Computed values

| Crystal | Symmetry | System | Theory | Remark | Result | measured |
|---|---|---|---|---|---|---|
| Bi10Cu11Sb2S23 | Pm, No. 6 | - | r2SCAN | - | theoretical density 6.00 g/cm3; ΔE vs. competing phases 41 meV/atom; cohesion energy 3.33 eV per atom; density of states at the Fermi energy 0.24 per eV per atom | - |
| Cu31Zn6Ga14 | R3m, No. 160 | (11-20)-oriented surface | RPBE | on the Cu9Zn2Ga4 side of (11−20), C next to Cu, O to Cu and Ga | RPBE energy barrier for dissociative chemisorption of CO2(g) 1.11 eV; ETS for CO2 dissociation in RPBE 1.11 eV | - |
| InTa3Se6 | P-62m, No. 189 | - | r2SCAN+rVV10 | - | average volume per atom 24.9 Å^3/atom | - |
| K2AgNbS4 | Fddd, No. 70 | - | HSE06 | - | calculated minimum direct band gap 2.69 eV | - |
| Ir9Zn5GaSi3 | P-6m2, No. 187 | - | r2SCAN | - | theoretical density 14.90 g/cm3; ΔE vs. competing phases 231 meV/atom; cohesion energy 5.16 eV per atom; density of states at the Fermi energy 0.35 per eV per atom | - |
| CuIn2PSe2 | I-4m2, No. 119 | - | r2SCAN+rVV10 | - | net spin moment 0.00 μB per atom | - |
| rubidium aluminium tungstate (RbAlW2O8) | P-3m1, No. 164 | - | r2SCAN | - | electron self-trapping energy 1.01 eV; electron polaron level below the CBM 2.46 eV; W-centered electron polaron level depth 2.46 eV | - |
| SnHPO3 | R3 | - | HSE06 | - | calculated minimum direct band gap 5.34 eV; calculated band gap with SOC 5.02 eV | - |
| Sr4TcO6 | R-3c, No. 167 | (11-20)-oriented surface, slab: large | the study of adsorption in HSE06+D4 (starting from r2SCAN's structures) | - | HSE06+D4 adsorption energy of hydrogen 0.05 eV | - |
| LaBiMgTiO6 | R3 | - | HSE06 | - | calculated minimum direct band gap 4.65 eV; calculated band gap with SOC 4.01 eV | - |
| B3 aluminum monophosphide | - | - | r2SCAN+rVV10 | - | theoretical density 2.35 g/cm3; ΔE vs. competing phases -561 meV/atom; cohesion energy 4.37 eV per atom | density = 2.4 g/cm³ (cubic, 300 K), cohesive energy = 4.21 eV per atom (atomisation enthalpy) |
| Ta2Se | P4/nmm, No. 129 | - | r2SCAN | - | average volume per atom 19.5 Å^3/atom | volume = 18.67 Å³/atom (diffraction) |